When MoPtS4 (space group P2/m) is calculated with rev-vdW-DF2, the atomic volume is 18.6 Å^3/atom.

We ran PBEsol on CuGaSe2 (CGSe) (space group Pmn2_1) ((100)-plane biaxial strain: +1%) and found that its atomic volume is 22.4 Å^3/atom. Measurements on unstrained CuGaSe2 (I-42d) find a volume of 21.76 Å³/atom (293 K, diffraction).

When GeO (germanous oxide) (space group P4/nmm) is calculated with rev-vdW-DF2, the atomic volume is 14.3 Å^3/atom.

When cubic indium digermanate ((001)-plane biaxial strain: -2%) is calculated with PET-OMat-S (machine-learned potential), the atomic volume is 10.7 Å^3/atom. In experiments on unstrained In2Ge2O7 (C2/m), the volume is 12.54 Å³/atom (diffraction).

When ordered Ge0.2Si0.8 (space group R3m) ((0001)-plane biaxial strain: -1.5%) is calculated with Tersoff (force field), the atomic volume is 20.1 Å^3/atom.

When C15 YIr2 (space group Fd-3m) ((001)-plane biaxial strain: -0.5%) is calculated with r2SCAN, the atomic volume is 17.8 Å^3/atom. When unstrained YIr2 (Fd-3m) is measured, the volume is 17.58 Å³/atom (diffraction).

When Ge3Si (space group P3m1) is calculated with Tersoff (force field), the atomic volume is 21.9 Å^3/atom.

When In4PAs2Sb (space group Amm2) (-0.8% uniaxial strain along [010]) is calculated with r2SCAN, the atomic volume is 29.3 Å^3/atom.

We ran PW91 on rutile tin(IV) oxide ((001)-plane biaxial strain: +1.5%) and found that its atomic volume is 13.2 Å^3/atom. Experiment gives unstrained SnO2 (P42/mnm) a volume of 11.92 Å³/atom (diffraction).

We ran PET-OMAD-S+D3(BJ) (machine-learned potential) on gamma-trilithium vanadate (uniaxial [001] strain of -1.5%) and found that its atomic volume is 10.2 Å^3/atom. When unstrained Li3VO4 (Pmn21) is measured, the volume is 10.65 Å³/atom (diffraction).

When TiCu (space group P-6m2) (-0.8% biaxial strain in the (0001) plane) is calculated with LDA, the atomic volume is 13.0 Å^3/atom. As measured, unstrained TiCu (P4/mmm) has a volume of 14.08 Å³/atom (diffraction).

When V2Co21C6 (space group Fm-3m) is calculated with PBE, the atomic volume is 9.4 Å^3/atom.

We ran PBE on NbTa2 (space group P-3m1) and found that its atomic volume is 18.2 Å^3/atom.

We ran SevenNet-l3i5 (machine-learned potential) on In2GaScN4 (space group I-4) and found that its atomic volume is 14.5 Å^3/atom.

When RuCuAl (space group F-43m) is calculated with PBE, the atomic volume is 15.2 Å^3/atom.

When Sb2S3 (antimony(III) sulfide) (space group R-3m) ((0001)-plane biaxial strain: +1%) is calculated with PBE+D3(BJ), the atomic volume is 23.8 Å^3/atom. Experimentally, unstrained Sb2S3 (Pnma) has a volume of 24.41 Å³/atom (diffraction).

When orthorhombic ruthenium diboride (uniaxial [001] strain of -1%) is calculated with r2SCAN, the atomic volume is 8.9 Å^3/atom. In the lab, unstrained RuB2 (Pmmn) shows a volume of 8.97 Å³/atom (diffraction).

We ran MACE-MPA-0 (machine-learned potential) on ordered Cd0.5Zn0.5Se0.5Te0.5 (space group I-4m2) and found that its atomic volume is 29.9 Å^3/atom.

When ordered Hf0.375Zr0.375Ti0.25O2 (space group C2) ((010)-plane biaxial strain: +1%) is calculated with PBE, the atomic volume is 11.4 Å^3/atom.

We ran revPBE on wurtzite AlN (space group P63mc) and found that its atomic volume is 10.8 Å^3/atom. As measured, AlN (P63mc) has a volume of 10.43 Å³/atom (diffraction).

When Al3P2As (space group P3m1) (uniaxial [0001] strain of +0.5%) is calculated with GFN1-xTB (tight binding), the atomic volume is 21.5 Å^3/atom.

When fluorite-type PtSn2 ((001)-plane biaxial strain: -1.6%) is calculated with PBEsol, the atomic volume is 22.1 Å^3/atom. Experiment gives unstrained PtSn2 (Fm-3m) a volume of 22.25 Å³/atom (diffraction).

When Rb4Mn3O6 (space group P-1) is calculated with PBE+U, the atomic volume is 21.0 Å^3/atom.

When CsKBrI (space group P4mm) is calculated with PBEsol, the atomic volume is 46.7 Å^3/atom.

When ordered Sn0.5Si0.5C (space group P-4m2) ((001)-plane biaxial strain: +0.8%) is calculated with PBE, the atomic volume is 13.3 Å^3/atom.

When HfVN2 (space group P-6m2) is calculated with PET-OMat-S (machine-learned potential), the atomic volume is 10.1 Å^3/atom.

We ran PBE on LaScAl2O6 (space group P4/mmm) (at 20 GPa) and found that its atomic volume is 9.6 Å^3/atom.

We ran SevenNet-0 (machine-learned potential) on KAuSeO6 (space group P312) (pressure: 8 GPa) and found that its atomic volume is 13.6 Å^3/atom.

We ran PBEsol on PdNiSi2 (space group Pmn2_1) ((010)-plane biaxial strain: -1.2%) and found that its atomic volume is 13.1 Å^3/atom.

We ran CHGNet 0.3.0 (machine-learned potential) on artroeite (H2PbAlO2F3) ((001)-plane biaxial strain: -1.2%) and found that its atomic volume is 11.3 Å^3/atom. When unstrained H2PbAlO2F3 (P-1) is measured, the volume is 11.03 Å³/atom (diffraction).

When VW2MoSi8 (space group P2/m) is calculated with PET-MAD-S 1.6 (machine-learned potential), the atomic volume is 13.1 Å^3/atom.

When WLi (space group Pmma) is calculated with PBE, the atomic volume is 16.1 Å^3/atom.